1. C19H15ClN4O in No. 9: DFT-HSE06 calculated band gap 3.58 eV
2. rhombohedral β-CuSCN: DFT-HSE06 calculated band gap 3.40 eV; vs measured: band gap 3.6 eV (beta, hexagonal (rhombohedral), powder, UV-visible absorption)
3. CuTiS2 in No. 160: DFT-HSE06 calculated band gap 0.00 eV
4. Ag3RuCl8 in C222: DFT-HSE06 calculated band gap 0.00 eV
5. Rb4LaNd3Se8 in No. 166: DFT-HSE06 (remark: 4f levels left out) calculated band gap 2.73 eV
6. K2(H6TeO6)(SeO4) in C2/c: DFT-r2SCAN calculated band gap 4.47 eV
7. Cs2OsCl5F in No. 107: DFT-HSE06 calculated band gap 1.85 eV
8. Ba3SrMg2Si4O14 in Cm: DFT-HSE06 calculated band gap 6.28 eV
9. Na2CaPuO4 in No. 10: DFT-r2SCAN calculated band gap 1.42 eV
10. Hf2PdPtSn2 in No. 6: DFT-HSE06 calculated band gap 0.77 eV
11. Cd(N2H5)2(SO4)2 in No. 2: r2SCAN+rVV10 calculated band gap 5.12 eV
12. Cs5Br4Cl in I4/mmm: r2SCAN+rVV10 calculated band gap 4.88 eV
13. NaLiNi2F6 in R3: DFT-HSE06 calculated band gap 6.26 eV
14. Fe2Cu2Al3 in No. 65: DFT-r2SCAN calculated band gap 0.00 eV
15. La2W2C3 in No. 12: DFT-r2SCAN calculated band gap 0.00 eV
16. Mg2Ga3CrS8 in No. 166: DFT-HSE06 calculated band gap 2.33 eV
17. NiFe5O8 in No. 12: DFT-HSE06 calculated band gap 0.79 eV
18. Na2CrVN4 in No. 82: DFT-HSE06 calculated band gap 0.55 eV
19. CsYCd2Br8 in No. 12: r2SCAN+rVV10 calculated band gap 3.23 eV
20. NaSrCrO4 in No. 11: r2SCAN+U calculated band gap 0.70 eV
21. Zr4Ni2H9 in No. 2: DFT-HSE06 calculated band gap 0.00 eV
22. ScRh4Ge6 in I-42m: DFT-r2SCAN calculated band gap 0.00 eV
23. PbAlSbO6 in No. 163: DFT-HSE06 calculated band gap 1.93 eV
24. Rb2Li2ThS4 in No. 12: r2SCAN+rVV10 calculated band gap 2.96 eV
25. BaRhF6 in No. 166: DFT-HSE06 calculated band gap 2.24 eV
26. LiBaInO3 in No. 11: DFT-HSE06 calculated band gap 4.28 eV
27. Cs2AgVSe4 in No. 70: DFT-HSE06 calculated band gap 2.01 eV
28. Na4Pm3ErS8 in No. 166: DFT-HSE06 (remark: 4f levels left out) calculated band gap 3.07 eV
29. Re3Se4Br in P21/c: DFT-HSE06 calculated band gap 2.17 eV
30. Mg2P2Se6 in No. 148: DFT-HSE06 calculated band gap 3.01 eV
31. V4MnRh5 in No. 123: DFT-r2SCAN calculated band gap 0.00 eV
32. Rh2Zn in No. 12: DFT-r2SCAN calculated band gap 0.00 eV